At the r2SCAN+D3(BJ) level, ScB5N6 (No. 189) (remark: doubtful) shows a mean electron effective mass of 0.66 electron masses.

At the r²SCAN level, MgGeO3 (No. 99) (under 1.5 GPa pressure) shows a mean electron effective mass of 0.26 electron masses.

According to GGA-PBEsol, Ga2InLuO6 (No. 164) (keeping the ScInGa2O6 lattice) has a theoretical band gap of 1.99 eV.

At the PBE+D3(BJ) level, Zn5CdS6 (No. 156) (under 1 GPa pressure) shows a mean electron effective mass of 0.19 electron masses.

According to GGA-PBEsol, ordered Sn0.625Ge0.375 (No. 215) has a density of states within about 0.2 eV of the Fermi level of 0.065 states/eV per atom, a shear modulus (Hill average) of 27.31 GPa, a Young's modulus (Hill average) of 69.08 GPa, an elastic constant C11 of 75.12 GPa, an elastic constant C12 of 35.85 GPa and an elastic constant C44 of 34.06 GPa.

At the r²SCAN level, a sheet of KBiCl4 shows an electron affinity of 4.58 eV.

According to r2SCAN+D3(BJ), TiHf2S6 (No. 12) (-2% (001) biaxial strain) has a volume of 20.5 Å³ per atom.

At the r²SCAN level, Hf2CaSrO6 (No. 121) (-3.6% (001) biaxial strain) (remark: doubtful) shows a hole mass (harmonic mean over directions) of 0.849 m_e.

At the PET-MAD-S 1.6 (machine-learned potential) level, MgGa2GeN4 (I-4) (-1.5% biaxial strain in the (110) plane) shows a volume of 11.3 Å³ per atom.

At the r²SCAN level, Pb2Si4CGe5 (P3m1) (on the lattice of Sn2Si4CGe5) shows a theoretical band gap of 0.00 eV.

At the LDA level, Al2ScYN4 (No. 10) (-1.5% (001) biaxial strain) shows a lowest optical phonon at the zone centre (negative if imaginary) of 131.4 cm⁻¹.

According to GGA-PBEsol, InLiTe2 (No. 160) ((0001) in-plane biaxial strain of +2%, no out-of-plane cell relaxation) has a mean distance to the nearest neighbour of 2.739 Å, a shortest distance from In to its first shell of neighbours of 2.689 Å and a longest distance from In to its first shell of neighbours of 2.923 Å.

At the MEAM (force field) level, 2H-SiC (uniaxially strained by -3% along [1-100]) shows an energy relative to the unstrained cell of 10.77 meV/atom and a uniaxial stress, positive in tension of -10.97 GPa.

At the SCAN level, ordered Pd2Ge0.5Si0.5 (No. 187) (under 1.5 GPa pressure) shows a density of states within about 0.2 eV of the Fermi level of 0.460 states/eV per atom.

According to MACE-MPA-0 (machine-learned potential), wurtzite CdS (No. 186) has a volume of 26.3 Å³ per atom. In the lab, it shows a volume of 25.12 Å³/atom (diffraction).

According to GGA-PBEsol, Ge3C5 (No. 215) has an elastic constant C44 of 220.9 GPa.

According to MACE-MPA-0 (machine-learned potential), Ni3CoGeSi3 (No. 6) has a formation energy of -0.47 eV per atom.

According to mBJ, AlInMgO4 (No. 160) (uniaxially strained by +1.5% along [0001]) has a theoretical smallest direct gap of 4.754 eV.

At the r²SCAN level, AuFeNdSi3 (No. 187) (remark: doubtful: the average over energy may be far from the value at the Fermi level itself, and can even change the other way) shows a density of states within about 0.2 eV of the Fermi level of 1.142 states/eV per atom.

According to r²SCAN, Al4NiCo2Ir (No. 47) has a theoretical band gap of 0.00 eV.

At the rigid-ion Morse (force field) level, MgO (No. 166) (+0.5% (0001) biaxial strain) shows an energy relative to the unstrained cell of 0.533 meV/atom and a mean in-plane stress, positive in tension of 1.768 GPa.

At the GGA-PBE level, Ru2Ba (No. 191) shows a density of states within about 0.2 eV of the Fermi level of 0.982 states/eV per atom, a mean Fermi velocity of 3.432 10⁵ m/s, a Drude plasma energy (mean over directions) of 4.104 eV, a Drude plasma energy (in the basal plane) of 4.625 eV, a Drude plasma energy (along c) of 2.782 eV and a resistivity times mean free path, ρλ (mean over directions) of 14.00 10⁻¹⁶ Ω m².

At the GGA-PBEsol level, Sn2Si6C7Ge (No. 156) (-3% (0001) biaxial strain) shows a strain normal to the (0001) plane of 7.537 %.

According to rev-vdW-DF2, Si3CSn2 (No. 156) (+1.5% (0001) biaxial strain) has a density of states within about 0.2 eV of the Fermi level of 0.112 states/eV per atom, an energy relative to the unstrained cell of 4.520 meV/atom and a mean in-plane stress, positive in tension of 2.344 GPa.